With B3LYP, we obtain for C14 Laves phase NbFe2 (space group P63/mmc) a total magnetic moment per atom of 1.59 μB/atom.
With revPBE, we obtain for tetragonal Sc2Co (space group #140) a total magnetic moment per atom of 0.00 μB/atom.
Calculations on YNi2B2C (space group I4/mmm) with r2SCANh yield a total magnetic moment per atom of 0.05 μB/atom.
Calculations on fluorite-type LaH2 (space group Fm-3m) with LDA yield a total magnetic moment per atom of 0.00 μB/atom.
Calculations on monoclinic Sm2Mn3Sb4S12 (space group #12) with vdW-DF-cx (remark: in its own antiferromagnetic order; 4f moments left out) yield a total magnetic moment per atom of 0.00 μB/atom.
With LDA, we obtain for Heusler Co2FeGa a total magnetic moment per atom of 1.22 μB/atom. When Co2FeGa (Fm-3m) is measured, the saturation moment per atom is 1.292 μB.
With B3LYP, we obtain for B2 YIr (space group Pm-3m) (remark: in its own antiferromagnetic order) a total magnetic moment per atom of 0.00 μB/atom.
Calculations on triclinic Ti4O7 (space group #2) with MS2 (remark: in its own antiferromagnetic order) yield a total magnetic moment per atom of 0.00 μB/atom.
With PBE, we obtain for Heusler Ni2MnSn (space group #225) a total magnetic moment per atom of 1.02 μB/atom. When Ni2MnSn (Fm-3m) is measured, the saturation moment per atom is 1.002 μB (low-temperature magnetization).
With vdW-DF2, we obtain for hexagonal IrSi3 (space group #186) a total magnetic moment per atom of 0.00 μB/atom.
Calculations on CdI2-type CoI2 with LAK (remark: in its own antiferromagnetic order) yield a total magnetic moment per atom of 0.00 μB/atom.
With rev-vdW-DF2, we obtain for rock-salt FeO (remark: in its own antiferromagnetic order) a total magnetic moment per atom of 0.00 μB/atom.
With SCAN, we obtain for 1T-TiTe2 (space group #164) a total magnetic moment per atom of 0.00 μB/atom.
Calculations on triclinic CuWO4 (space group P-1) with LAK (remark: in its own antiferromagnetic order) yield a total magnetic moment per atom of 0.00 μB/atom.
Calculations on fluorite UO2 with r2SCANh (remark: in its own antiferromagnetic order) yield a total magnetic moment per atom of 0.00 μB/atom.
Calculations on CsCl-type LuPd (space group Pm-3m) with r2SCAN0 yield a total magnetic moment per atom of 0.00 μB/atom.
With vdW-DF2, we obtain for hexagonal Sc3In a total magnetic moment per atom of 0.32 μB/atom. Experiment gives Sc3In (P63/mmc) a saturation moment per atom of 0.03 μB.
With RPBE, we obtain for tetragonal UAs2 (space group #129) (remark: in its own antiferromagnetic order) a total magnetic moment per atom of 0.00 μB/atom.
With HSEsol, we obtain for cubic GaMo4S8 a total magnetic moment per atom of 0.08 μB/atom.
With PBE, we obtain for CuAl2O4 (space group Fd-3m) a total magnetic moment per atom of 0.14 μB/atom.
With r2SCAN+D4, we obtain for cubic CeSn3 (space group #221) (remark: in its own antiferromagnetic order) a total magnetic moment per atom of 0.00 μB/atom.
Calculations on tetragonal HfAu2 (space group #139) with optB86b-vdW yield a total magnetic moment per atom of 0.00 μB/atom.
With SCAN, we obtain for mullite-type BiMn2O5 (remark: in its own antiferromagnetic order) a total magnetic moment per atom of 0.00 μB/atom.
With PBEsol, we obtain for Mo2S3 (space group P21/m) a total magnetic moment per atom of 0.00 μB/atom.